According to DFT (PBEsol), AgInIr4O8 (space group F-43m, no. 216) has a density of states within about 0.4 eV of the Fermi level of 0.396 states/eV per atom.
At the DFT (PBE) level, Sr2Pd5Cd5 (space group P-6m2, no. 187) (biaxially strained by +2.4% in the (0001) plane, cell otherwise fixed) shows a density of states within about 0.4 eV of the Fermi level of 0.423 states/eV per atom, an energy relative to the unstrained cell of 9.893 meV/atom and a mean in-plane stress, positive in tension of 2.986 GPa.
According to LAK, ThCr2Si2-type BaCo2As2 (space group I4/mmm) (spins alternating (100) planes) has a density of states within about 0.4 eV of the Fermi level of 0.562 states/eV per atom and a largest spin moment on one atom of 1.431 μB.
At the DFT (PBEsol) level, Zr2Mo5CrN8 (space group P2/m, no. 10) (+1.2% (001) biaxial strain) shows a density of states within about 0.4 eV of the Fermi level of 0.467 states/eV per atom, an energy relative to the unstrained cell of 5.618 meV/atom and a mean in-plane stress, positive in tension of 7.462 GPa.
At the DFT (PBE) level, TiZn2 (space group P63/mmc, no. 194) (remark: doubtful) shows a density of states within about 0.4 eV of the Fermi level of 0.672 states/eV per atom.
According to MS2, FeSe (space group P63/mmc) (spins ferromagnetic) has a density of states within about 0.4 eV of the Fermi level of 0.655 states/eV per atom, a spin polarisation near the Fermi level of 41.19 % and a largest spin moment on one atom of 0.410 μB.
According to DFT (PBEsol), Fe13Mn3 (space group P4/mmm, no. 123) (+0.75% (001) biaxial strain) has a density of states within about 0.4 eV of the Fermi level of 1.118 states/eV per atom, a spin polarisation near the Fermi level of 42.05 %, a largest spin moment on one atom of 2.228 μB, an energy relative to the unstrained cell of 1.074 meV/atom and a mean in-plane stress, positive in tension of 2.302 GPa.
According to r2SCAN meta-GGA, TaNb5Mo6Al4 (space group C2, no. 5) (biaxially strained by +2.4% in the (001) plane, cell otherwise fixed) (remark: doubtful) has a density of states within about 0.4 eV of the Fermi level of 0.826 states/eV per atom.
According to DFT (PBE), W3Mo5N8 (space group P3m1, no. 156) (under 2 GPa pressure) has a density of states within about 0.4 eV of the Fermi level of 0.384 states/eV per atom.
At the DFT (PBE) level, TaNbP2 (space group P-6, no. 174) shows a density of states within about 0.4 eV of the Fermi level of 0.391 states/eV per atom.
At the DFT-LDA level, HfW2ZrSi4 (space group Pm, no. 6) shows a density of states within about 0.4 eV of the Fermi level of 0.508 states/eV per atom.
At the r2SCAN+D3(BJ) level, CaMg2 (space group P63/mmc) shows a density of states within about 0.4 eV of the Fermi level of 0.612 states/eV per atom.
According to DFT (PBEsol), CuMnSb (space group I-4m2) (+2% uniaxial strain along [001]) has a density of states within about 0.4 eV of the Fermi level of 0.404 states/eV per atom, a largest spin moment on one atom of 3.847 μB, an energy relative to the unstrained cell of 1.401 meV/atom and a uniaxial stress, positive in tension of 1.275 GPa. Measurements on unstrained CuMnSb (cubic half-Heusler, F-43m) find an ordered moment of 3.95 μB (for Mn).
According to LAK, CaPt2Al9 (space group P6/mmm) (+2% biaxial strain in the (0001) plane) has a density of states within about 0.4 eV of the Fermi level of 0.340 states/eV per atom.
According to optB88-vdW, Ti3W3Al2C4 (space group P-3m1, no. 164) (-1.5% (10-10) biaxial strain) has a density of states within about 0.4 eV of the Fermi level of 0.347 states/eV per atom.
At the DFT (PBEsol) level, AsTaO2Se2 (space group Cmmm, no. 65) shows a density of states within about 0.4 eV of the Fermi level of 0.159 states/eV per atom.
According to PW91, SnTe2 (space group Fd-3m, no. 227) has a density of states within about 0.4 eV of the Fermi level of 0.647 states/eV per atom.
At the DFT (PBEsol) level, Nb4AlC3 (space group P63/mmc) (at 8 GPa) shows a density of states within about 0.4 eV of the Fermi level of 0.283 states/eV per atom.
At the DFT (PBE) level, NbSi5C6 (space group P3m1, no. 156) (biaxially strained by +1.6% in the (0001) plane, cell otherwise fixed) shows a density of states within about 0.4 eV of the Fermi level of 0.192 states/eV per atom.
At the r2SCAN meta-GGA level, W3ZrGeSi7 (space group I4mm, no. 107) (same cell size and shape as W3MoGeSi7) shows a density of states within about 0.4 eV of the Fermi level of 0.238 states/eV per atom.
At the DFT (PBE) level, Sr3Ru2O7 (space group I4/mmm) (-1% uniaxial strain along [100]) shows a density of states within about 0.4 eV of the Fermi level of 0.401 states/eV per atom, a spin polarisation near the Fermi level of -26.80 %, a largest spin moment on one atom of 1.039 μB and a uniaxial stress, positive in tension of -2.596 GPa.
According to WC, B2 MgAg (space group Pm-3m, no. 221) (same cell size and shape as MgMn) has a density of states within about 0.4 eV of the Fermi level of 0.283 states/eV per atom.
At the DFT (PBE) level, InNaO (space group P4/mmm) shows a density of states within about 0.4 eV of the Fermi level of 0.228 states/eV per atom.
According to DFT (PBEsol), Pb3Zn3S2Se4 (space group P4mm) (remark: doubtful) has a density of states within about 0.4 eV of the Fermi level of 0.135 states/eV per atom.